Computed values

PBE run on triclinic Al₅InWO₁₂ [P1, triclinic] finished: volume = 10.0 Å³ per atom
MACE-MPA-0 (machine-learned potential) run on rhombohedral Al₈AsP₃Sb₄ [R3m, rhombohedral] finished: volume = 25.1 Å³ per atom
CHGNet 0.3.0 (machine-learned potential) run on tetragonal Ga₂PN [P-4m2, tetragonal] finished: volume = 16.0 Å³ per atom
MACE-MPA-0 (machine-learned potential) run on CaCd2Sb2 [C2/m] finished: volume = 29.7 Å³ per atom [observed: CaCd2Sb2 (P-3m1): volume 28.44 Å³/atom (diffraction)]
LDA run on rhombohedral GaBP₂ [R3m, rhombohedral] finished: volume = 15.3 Å³ per atom
revPBE run on orthorhombic TaNbTi₆Si₈ [Fmmm, orthorhombic] finished: volume = 15.3 Å³ per atom
PBE run on orthorhombic Pt₂PdAu [Pmm2, orthorhombic] finished: volume = 16.1 Å³ per atom
PET-OMat-S (machine-learned potential) run on hcp Zn (remark: doubtful: it relaxed to a cell whose proportions differ from the given one's by over 8%) finished: volume = 15.1 Å³ per atom [observed: volume 15.21 Å³/atom (diffraction)]
PBEsol run on PdPtSbSn [P3m1] finished: volume = 20.1 Å³ per atom
bond-order (force field) run on orthorhombic Cd₂ZnTe₃ [Imm2, orthorhombic] finished: volume = 31.7 Å³ per atom
PET-OMat-S (machine-learned potential) run on Ga3AlN4 [P3m1] finished: volume = 11.5 Å³ per atom
SevenNet-l3i5 (machine-learned potential) run on cubic CsKSiF₆ [F-43m, cubic] finished: volume = 18.5 Å³ per atom
PBE+D3(BJ) run on CdI2-type MgI₂ [P-3m1, trigonal] finished: volume = 33.5 Å³ per atom [observed: volume 34.18 Å³/atom (150 K, diffraction)]
PBEsol run on monoclinic OsSbSe [P2₁/c, monoclinic] finished: volume = 19.8 Å³ per atom
MACE-MPA-0 (machine-learned potential) run on rhombohedral Sn₄As₃ [R-3m, rhombohedral] finished: volume = 25.6 Å³ per atom [observed: volume 24.76 Å³/atom (diffraction)]
PET-OMat-S (machine-learned potential) run on rhombohedral GeBi₂Se₂Te₂ [R-3m, rhombohedral] finished: volume = 28.8 Å³ per atom